Simulation summary

Formula & Symmetry & Theory & Volume [Å³/atom] & measured \\
\hline
HfFeCoIn & F-43m & r²SCAN & 15.6 & - \\
CsHgTaCl$_{6}$ & P312 & r²SCAN+rVV10 & 36.1 & - \\
Pu2Cl5 & C2/c & r²SCAN+U & 26.1 & - \\
YMgZn$_{10}$ & Pmmm & r²SCAN & 16.2 & - \\
C$_{8}$H$_{6}$BrIN$_{2}$O$_{3}$ & P-1 & r²SCAN+rVV10 & 12.2 & volume 13.09 Å³/atom (293 K, diffraction) \\
C5H5F3N2O3 & P21/c & r²SCAN+rVV10 & 9.5 & volume 10.21 Å³/atom (113 K, diffraction) \\
C$_{15}$H$_{18}$O$_{5}$ & P2$_{1}$ & r²SCAN+rVV10 & 8.6 & - \\
KH$_{2}$Br & Pmmn & r²SCAN+rVV10 & 22.7 & - \\